formula & space group & case & method & remark & result & measured \\
\hline
brownmillerite In2O5Sr2 & - & - & r2SCAN & - & length of lattice vector a 15.86 Å; lattice parameter b 6.067 Å; lattice parameter c 5.837 Å & a = 15.84, b = 6.049, c = 5.81 Å (diffraction, on the paper's own axes) \\
Cs2BaI4 & C2/m & (010) surface, 10.2 Å film & r2SCAN & - & ionization potential (IP) 5.86 eV & - \\
BaCa3Ag4Se2Te2F4 & I4mm & - & SevenNet-l3i5 (machine-learned potential) & - & shear sound speed (polycrystalline) 1.830 km s⁻¹; θ_D from the mean sound velocity 219.8 K & - \\
Ru2ZnO6 & P42/mnm & (001) surface, 9.1 Å film & HSE06 & - & calculated band-gap energy 0.00 eV & - \\
MgCd2HgTe4 & R3m & (11-20) surface, 4.6 Å film & HISS & - & conduction band minimum below the vacuum level 3.15 eV & - \\
TiMoC & R3m & Cr substituting for Mo (site 2 of 2), 1 in 8 & HSE06 & - & energy of substitution 1.57 eV & - \\
AlC2Zr3 MAX phase & - & Ca_Zr (6-fold site), 1-in-18 replacement & HSE06 & - & electronic density of states near the Fermi level (within about 0.4 eV) 0.236 states/eV per atom & - \\
(001)-oriented AsRhS surface & P2_13 & 8.6 Å slab & PBEsol & - & surface energy γ 1.33 J m⁻² & - \\
(110)-oriented ordered Hf1.5Ti0.5Pd surface & P4mm & 6.8 Å slab & r2SCAN+SOC & - & electron work function 3.95 eV & - \\
pyrite N2Pt & - & F_N, 1-in-16 replacement & PBEsol & doubtful: the moment doesn't fit the electron count, so bands are partly filled on this k-mesh & calculated ε(lowest unoccupied) − ε(highest occupied) 0.000 eV & - \\
(10-10)-oriented Mn3Sn surface & P6_3/mmc & 13.9 Å slab & PET-OMat-S (machine-learned potential) & - & surface energy γ 1.16 J m⁻² & - \\
ordered Sb2S0.5Te2.5 & - & neutral Sb_Te (site 2 of 3) in a sheet, 40-atom supercell & PBEsol & - & electron work function 4.87 eV & - \\